Computed values

We ran r2SCAN on silver(I) selenate (Fddd) and found that its elastic shear modulus is 7.8 GPa, its E-modulus is 22.6 GPa, its Poisson's coefficient ν is 0.44, its density is 5.77 g/cm³, its bulk modulus is 58.7 GPa and its universal anisotropic index is 4.1.
When InCrO4 (Cmcm) is calculated with r2SCAN+U, the elastic shear modulus is 40.8 GPa, the E-modulus is 105 GPa, the Poisson's coefficient ν is 0.29, the density is 4.86 g/cm³, the bulk modulus is 75.9 GPa and the universal anisotropic index is 0.77.
We ran r2SCAN on NbCr2Si6 (C222) and found that its elastic shear modulus is 155 GPa, its E-modulus is 364 GPa, its Poisson's coefficient ν is 0.17, its density is 5.30 g/cm³, its bulk modulus is 184 GPa and its universal anisotropic index is 0.02.
When EuCrO4(OH) (P2_1/c) is calculated with r2SCAN, the elastic shear modulus is 30.3 GPa, the E-modulus is 76.4 GPa, the Poisson's coefficient ν is 0.26, the density is 4.74 g/cm³, the bulk modulus is 50.3 GPa and the universal anisotropic index is 0.43.
When NaSc3(H2PO3)6(HPO3)2 (P-1) is calculated with r2SCAN, the elastic shear modulus is 18.2 GPa, the E-modulus is 45.5 GPa, the Poisson's coefficient ν is 0.25, the density is 2.32 g/cm³, the bulk modulus is 24.6 GPa and the universal anisotropic index is 3.6.
When Sc5Co (C2/m) is calculated with r2SCAN, the elastic shear modulus is 38.5 GPa, the E-modulus is 95.2 GPa, the Poisson's coefficient ν is 0.24, the density is 3.59 g/cm³, the bulk modulus is 60.2 GPa and the universal anisotropic index is 0.31.
When Nb3Te4 (P6_3/m) is calculated with r2SCAN+rVV10, the elastic shear modulus is 41.1 GPa, the E-modulus is 102 GPa, the Poisson's coefficient ν is 0.24, the density is 7.20 g/cm³, the bulk modulus is 65.0 GPa and the universal anisotropic index is 0.53. Experiment gives Nb3Te4 (P63/m) a bulk modulus of 70 GPa (synchrotron powder X-ray diffraction in a diamond anvil cell).
When Tb2Co(SO4)2(TeO3)2 (P-1) is calculated with r2SCAN+U, the elastic shear modulus is 29.9 GPa, the E-modulus is 74.9 GPa, the Poisson's coefficient ν is 0.25, the density is 5.31 g/cm³, the bulk modulus is 44.6 GPa and the universal anisotropic index is 1.7.